DFT results

Compound  Space group  Case  lab value  Method  Remark  Result
HfZr2Nb2N5  R3m, no. 160  -  -  r²SCAN  -  N(E) within ~0.2 eV of E_F 0.340 states/eV per atom
Pb2SnTi3O9  P-3m1, no. 164  -  -  r²SCAN  doubtful  CBM effective mass 0.71 m₀
Ga2AsSb  P-4m2  -  GaAs0.5Sb0.5 (alloy, F-43m): band gap 0.81 eV  PBE0  doubtful: the run may have ended in a false, metastable or unconverged electronic or spin state  calculated E_g 0.00 eV
Ta2NbN3  P-6, no. 174  +1% (10-10) biaxial strain, out-of-plane dimension fixed  -  PET-OMAD-S (machine-learned potential)  -  elastic strain energy 4.602 meV per atom; mean biaxial stress (tension positive) 6.491 GPa
GaLu3O6  R3, no. 146  -  -  GGA-PBEsol  doubtful  mean bond length between the Lu site and its 6 nearest neighbours 2.206 angstrom
ZrSiGe2  Pmm2  -  -  LDA  -  formation energy per atom 0.15 eV atom⁻¹
wurtzite AlN  P63mc, no. 186  +1% uniaxial strain parallel to [0001]  -  GGA-PBEsol  -  lowest zone-center optical phonon frequency (negative if imaginary) 233.2 1/cm
SrTiO3  P63/mmc  -  SrTiO3 (Pm-3m): volume 11.91 Å³/atom (diffraction)  MACE-MPA-0 (machine-learned potential)  -  volume per atom 12.7 Å³ per atom
ordered ScIn0.5Ga0.5O3  P-3m1, no. 164  (0001) in-plane biaxial strain of -1%  -  r2SCAN0  -  calculated lowest direct bandgap 5.056 eV
AlCl3  -  sheet, +1% in-plane biaxial strain  -  HSE06@PBE  -  IP 8.96 eV
ordered Al0.5Ga0.5BAs2  P-42m, no. 111  -  -  WC  -  volume per atom 18.0 Å³ per atom
AuCuSn2  Imm2, no. 44  (010) in-plane biaxial strain of -1%  -  GGA-PBEsol  -  volume per atom 20.2 Å³ per atom